Simulation summary

When δ-AuSn [P63/mmc] is calculated with r2SCAN meta-GGA, the near-Fermi-level density of states (DOS, window half-width ≈ 0.2 eV) is 0.311 states/eV per atom and the Fermi velocity averaged over the Fermi surface is 11.88 10⁵ m/s. When LaPdAg2 [R3m] is calculated with r2SCAN meta-GGA, the near-Fermi-level density of states (DOS, window half-width ≈ 0.2 eV) is 0.459 states/eV per atom and the Fermi velocity averaged over the Fermi surface is 5.426 10⁵ m/s. Experimentally, unstrained InPd2Mn (Fm-3m) has an ordered moment of 4.3 μB (powder, for Mn, neutron diffraction). We ran LAK on Heusler InPd2Mn ((001) in-plane biaxial strain of +1.5%) and found that its near-Fermi-level density of states (DOS, window half-width ≈ 0.2 eV) is 0.407 states/eV per atom, its Fermi velocity averaged over the Fermi surface is 8.583 10⁵ m/s, its spin polarisation near the Fermi level is -18.54 % and its maximum site-projected spin moment is 4.193 μB. We ran DFT-LDA on trigonal Ni4PdCo [P3m1, no. 156] (+2.4% uniaxial strain parallel to [11-20]) and found that its near-Fermi-level density of states (DOS, window half-width ≈ 0.2 eV) is 1.525 states/eV per atom, its spin polarisation near the Fermi level is -74.04 % and its maximum site-projected spin moment is 1.679 μB.